CuFeRh<sub>2</sub>O<sub>5</sub> in R3m, no. 160 was studied in r2SCAN+U, where its maximum local magnetic moment equals 3.68 μB, its J<sub>s</sub> equals 0.00 T and its energy advantage of parallel spin alignment over the best alternative arrangement equals -293 meV per magnetic atom. Within r2SCAN+rVV10, CoGaTaS<sub>5</sub> in P-3m1, no. 164 (remark: the magnetic order is undecided) is found to have a maximum local magnetic moment of 0.88 μB, a J<sub>s</sub> of 0.10 T, an absolute spin polarisation at the Fermi level of 5 % and an energy advantage of parallel spin alignment over the best alternative arrangement of 0.0 meV per magnetic atom. FeRu in P-6m2 was studied in DFT-r2SCAN, where its maximum local magnetic moment equals 2.90 μB, its J<sub>s</sub> equals 0.00 T, its absolute spin polarisation at the Fermi level equals 0.00 % and its energy advantage of parallel spin alignment over the best alternative arrangement equals -267 meV per magnetic atom. Within r2SCAN+rVV10, GdIBr in P6<sub>3</sub>mc, no. 186 is found to have a maximum local magnetic moment of 7.35 μB, a J<sub>s</sub> of 0.00 T and an energy advantage of parallel spin alignment over the best alternative arrangement of -1 meV per magnetic atom. Mg<sub>7</sub>MnV<sub>6</sub>O<sub>14</sub> in R-3, no. 148 was studied in r2SCAN+U, where its maximum local magnetic moment equals 4.21 μB, its J<sub>s</sub> equals 0.00 T and its energy advantage of parallel spin alignment over the best alternative arrangement equals -224 meV per magnetic atom. Cu3GaO6 in I41/amd was studied in DFT-r2SCAN, where its maximum local magnetic moment equals 1.01 μB, its J<sub>s</sub> equals 0.00 T and its energy advantage of parallel spin alignment over the best alternative arrangement equals -11 meV per magnetic atom. Within r2SCAN+rVV10, Ru<sub>2</sub>IrO<sub>7</sub> in P2<sub>1</sub>/c, no. 14 is found to have a maximum local magnetic moment of 0.54 μB, a J<sub>s</sub> of 0.00 T, an absolute spin polarisation at the Fermi level of 0.00 % and an energy advantage of parallel spin alignment over the best alternative arrangement of -9 meV per magnetic atom. PtAu2O5 in P-1 was studied in DFT-r2SCAN (remark: the magnetic order is undecided), where its maximum local magnetic moment equals 0.08 μB, its J<sub>s</sub> equals 0.01 T, its absolute spin polarisation at the Fermi level equals 26 % and its energy advantage of parallel spin alignment over the best alternative arrangement equals 3 meV per magnetic atom. Within r2SCAN+rVV10, La<sub>2</sub>FeS<sub>4</sub> in P2/c, no. 13 is found to have a maximum local magnetic moment of 3.18 μB, a J<sub>s</sub> of 0.00 T and an energy advantage of parallel spin alignment over the best alternative arrangement of -65 meV per magnetic atom. Within DFT-r2SCAN, MoFe<sub>3</sub>Au<sub>3</sub>ZnSn in P4/nmm, no. 129 (remark: the magnetic order is undecided) is found to have a maximum local magnetic moment of 2.83 μB, a J<sub>s</sub> of 0.00 T, an absolute spin polarisation at the Fermi level of 0.00 % and an energy advantage of parallel spin alignment over the best alternative arrangement of -2 meV per magnetic atom. Within DFT-r2SCAN, Pa<sub>2</sub>CrSi<sub>2</sub> in Amm2, no. 38 is found to have a maximum local magnetic moment of 2.73 μB, a J<sub>s</sub> of 0.00 T, an absolute spin polarisation at the Fermi level of 0.00 % and an energy advantage of parallel spin alignment over the best alternative arrangement of -116 meV per magnetic atom. Zn<sub>2</sub>InO<sub>4</sub> in Fd-3m, no. 227 was studied in DFT-r2SCAN, where its maximum local magnetic moment equals 0.21 μB, its J<sub>s</sub> equals 0.14 T, its absolute spin polarisation at the Fermi level equals 100 % and its energy advantage of parallel spin alignment over the best alternative arrangement equals 20 meV per magnetic atom. FeRu<sub>5</sub>Al<sub>4</sub> in P4/mmm, no. 123 was studied in DFT-r2SCAN, where its maximum local magnetic moment equals 3.07 μB, its J<sub>s</sub> equals 0.00 T, its absolute spin polarisation at the Fermi level equals 0.00 % and its energy advantage of parallel spin alignment over the best alternative arrangement equals -52 meV per magnetic atom. Within r2SCAN+rVV10, CrVTe<sub>4</sub> in Pnma, no. 62 is found to have a maximum local magnetic moment of 3.19 μB, a J<sub>s</sub> of 0.00 T and an energy advantage of parallel spin alignment over the best alternative arrangement of -21 meV per magnetic atom. Li7Nb2O8 in P-1 was studied in DFT-r2SCAN, where its maximum local magnetic moment equals 0.17 μB, its J<sub>s</sub> equals 0.00 T and its energy advantage of parallel spin alignment over the best alternative arrangement equals -7.2 meV per magnetic atom. Within DFT-PBEsol, Mn<sub>2</sub>CuBe<sub>7</sub>Al<sub>2</sub> in R-3m, no. 166 is found to have a maximum local magnetic moment of 0.74 μB, a J<sub>s</sub> of 0.14 T, an absolute spin polarisation at the Fermi level of 31 % and an energy advantage of parallel spin alignment over the best alternative arrangement of 7 meV per magnetic atom. Ni3MnFe2O8 in Imma was studied in r2SCAN+U, where its maximum local magnetic moment equals 3.69 μB, its J<sub>s</sub> equals 0.00 T and its energy advantage of parallel spin alignment over the best alternative arrangement equals -128 meV per magnetic atom. AlNb<sub>2</sub>O<sub>6</sub> in P4<sub>2</sub>/mnm, no. 136 was studied in DFT-PBEsol, where its maximum local magnetic moment equals 0.19 μB, its J<sub>s</sub> equals 0.00 T and its energy advantage of parallel spin alignment over the best alternative arrangement equals -13 meV per magnetic atom. Within DFT-r2SCAN, ZrFeBi in F-43m (remark: the magnetic order is undecided) is found to have a maximum local magnetic moment of 1.89 μB, a J<sub>s</sub> of 0.19 T, an absolute spin polarisation at the Fermi level of 81 % and an energy advantage of parallel spin alignment over the best alternative arrangement of 0.0 meV per magnetic atom. Within DFT-r2SCAN, MnNb15O11 in P4/mmm is found to have a maximum local magnetic moment of 3.38 μB, a J<sub>s</sub> of 0.00 T, an absolute spin polarisation at the Fermi level of 0.00 % and an energy advantage of parallel spin alignment over the best alternative arrangement of -31 meV per magnetic atom. Within DFT-r2SCAN, Mn<sub>3</sub>Ni<sub>14</sub>Be<sub>8</sub>Si<sub>3</sub> in P4/nmm, no. 129 is found to have a maximum local magnetic moment of 3.68 μB and an energy advantage of parallel spin alignment over the best alternative arrangement of -105 meV per magnetic atom. Within r2SCAN+rVV10, MgCoS<sub>2</sub> in Pmn2<sub>1</sub>, no. 31 is found to have a maximum local magnetic moment of 2.16 μB and a J<sub>s</sub> of 0.00 T. LiFeP<sub>2</sub>O<sub>7</sub> in P-1, no. 2 was studied in r2SCAN+U, where its maximum local magnetic moment equals 4.01 μB, its J<sub>s</sub> equals 0.00 T and its energy advantage of parallel spin alignment over the best alternative arrangement equals -45 meV per magnetic atom. Experimentally, LiFeP2O7 (P21) has an ordered moment of 4.6 μB (for Fe, at 1.5 K). Mg<sub>3</sub>NiO<sub>4</sub> in Pm-3m, no. 221 was studied in DFT-r2SCAN, where its maximum local magnetic moment equals 1.55 μB, its J<sub>s</sub> equals 0.00 T and its energy advantage of parallel spin alignment over the best alternative arrangement equals -211.5 meV per magnetic atom.